antifluorite sodium sulfide, ε_biax = -2% in the (001) plane | PET-OMAD-S (machine-learned potential) | V/N 22 A^3/atom; vs observed: unstrained Na2S (Fm-3m): volume = 23.39 Å³/atom (diffraction)
perovskite potassium zinc fluoride | DFT-r2SCAN (remark: doubtful) | hole eff. mass (directional harmonic avg.) 1.173 m₀
pyrite-type MgSe2 in No. 205 | DFT-PBEsol | density ρ 4.568 g/cm^3 | nearest-neighbor distance averaged over all atoms 2.492 Å | a-axis lattice constant 6.423 Å | average distance from the Se site to its 4 nearest neighbors 2.625 Å
NaLi2Sb in Fm-3m | HSE06@PBE | calculated bandgap energy 1.2 eV
GeSn in No. 216, ε_biax = -3% in the (001) plane | PET-OMAD-S (machine-learned potential) | V/N 28 A^3/atom
C2MoSi in No. 160 | PET-OMAD-S (machine-learned potential) | elastic constant C44 64.45 GPa | Hill-averaged Poisson ratio 0.328 | polycrystalline P-wave velocity 7.785 km s⁻¹ | transverse elastic wave velocity in the polycrystal 3.937 km s⁻¹ | Debye temperature (elastic) 583.3 K
cubic BAs in F-43m, at 5 GPa | DFT-PBEsol | electron effective mass m* 0.29 m₀
ZrWN in P3m1 | DFT (LDA) | electronic density of states near the Fermi level (within about 0.2 eV) 0.303 states/eV per atom | average Fermi velocity 6.401 10⁵ m/s
AlCaHSi in No. 156 | DFT-PBEsol | V/N 17 A^3/atom
Cd2SnSSe2 in I4mm | DFT-PBEsol | Hill-averaged shear modulus GH 25.94 GPa | E_Hill 68.71 GPa | elastic constant C11 89.04 GPa | elastic constant C12 64.40 GPa | elastic constant C13 36.97 GPa | elastic constant C33 132.7 GPa
NbMo3 in P4/mmm | DFT-PBEsol | Debye temperature (elastic) 443.2 K
Mo2SiP in P-6m2 | DFT-PBE | calculated bandgap energy 0.0 eV
face-centered tetragonal indium | AM05 | in-plane ρλ product 6.782 10⁻¹⁶ Ω m² | out-of-plane (c-axis) ρλ product 7.480 10⁻¹⁶ Ω m²
CdMgS2 in P3m1 | DFT (LDA) | formation enthalpy -1.1 eV per atom
B11 ZrAg in P4/nmm, +3.6% uniaxial strain along [110], other dimensions held | DFT (LDA) | calculated bandgap energy 0.0 eV
antifluorite magnesium silicide, uniaxially strained by +1.2% along [111] | DFT-PBE | V/N 22 A^3/atom; vs observed: unstrained Mg2Si (Fm-3m): volume = 21.34 Å³/atom (diffraction)
zincblende gallium antimonide, ε_biax = +2% in the (001) plane, all other strains zero | PET-MAD-S 1.6 (machine-learned potential) | E(ε) − E(0) 7.601 meV/atom | half-trace of the in-plane stress tensor (compression negative) 2.001 GPa
NbCu in I41/amd | DFT-PBEsol | V/N 15 A^3/atom
C2HfTa in No. 129 | DFT-PBEsol | electronic density of states near the Fermi level (within about 0.2 eV) 0.231 states/eV per atom | Hill-averaged shear modulus GH 222.0 GPa | E_Hill 532.2 GPa | elastic constant C11 569.8 GPa | elastic constant C12 200.0 GPa | elastic constant C13 110.3 GPa; vs observed: C2HfTa (alloy, Fm-3m): Young's modulus = 549 GPa (95.7% dense)
hexagonal magnesium diboride | DFT-PBEsol | in-plane ρλ product 8.357 10⁻¹⁶ Ω m² | out-of-plane (c-axis) ρλ product 10.39 10⁻¹⁶ Ω m² | polycrystalline P-wave velocity 10.76 km s⁻¹ | transverse elastic wave velocity in the polycrystal 6.662 km s⁻¹ | Debye temperature (elastic) 1034 K; vs observed: Debye temperature = 750 K (AlB2 type, calorimetric, specific heat)
BaCdF4 in No. 123 | DFT (LDA) (remark: doubtful) | hole eff. mass (directional harmonic avg.) 1.805 m₀
B1 barium oxide | DFT-PBE | bulk modulus K 70 GPa; vs observed: bulk modulus = 74.06 GPa (298 K, isothermal)
B3 aluminum arsenide, uniaxially strained by +4.5% along [001] | GFN1-xTB (tight binding) (remark: without LO-TO splitting) | ω_max(Γ) 331 cm⁻¹; vs observed: unstrained AlAs (zinc blende, F-43m): highest zone-centre phonon = 363 cm⁻¹ (Raman)
CaCN2 (calcium cyanamide) in No. 166 | r2SCAN+rVV10 | calculated bandgap energy 3.9 eV
AlRhTaTi in No. 99 | LDA+SOC (remark: doubtful: it includes the strain energy of another functional's geometry) | formation enthalpy -0.5 eV per atom
BGaPSb in No. 156, ε_biax = +1.5% in the (0001) plane | PBE0@PBE | calculated bandgap energy 1.9 eV
CuMo in No. 123 | DFT-PBEsol | in-plane ρλ product 4.747 10⁻¹⁶ Ω m² | out-of-plane (c-axis) ρλ product 11.91 10⁻¹⁶ Ω m²
Ba3Cd2Zn in No. 164 | PET-OMAD-S (machine-learned potential) | transverse elastic wave velocity in the polycrystal 1.551 km s⁻¹ | Debye temperature (elastic) 157.4 K
Ir3Sn2S2 in R-3m | PW91 | V/N 19 A^3/atom
AlCuTi2 in No. 123 | PET-OMAD-S (machine-learned potential) | V/N 15 A^3/atom
B2 GaRu | DFT-PBEsol | elastic constant C44 124.5 GPa | direction-averaged Drude plasma frequency 7.533 eV | bulk resistivity × MFP, directional mean 5.704 10⁻¹⁶ Ω m² | Hill-averaged Poisson ratio 0.302 | polycrystalline P-wave velocity 5.861 km s⁻¹ | transverse elastic wave velocity in the polycrystal 3.119 km s⁻¹
Hf3N4Zr in No. 221 | PET-OMAD-S (machine-learned potential) | Hill-averaged shear modulus GH 154.4 GPa | E_Hill 387.4 GPa | highest Γ-point phonon frequency of the simulation cell 531.7 cm⁻¹ | mixing enthalpy with respect to Fm-3m ZrN and Fm-3m HfN -0.516 meV/atom | Hill-averaged Poisson ratio 0.255 | polycrystalline P-wave velocity 6.160 km s⁻¹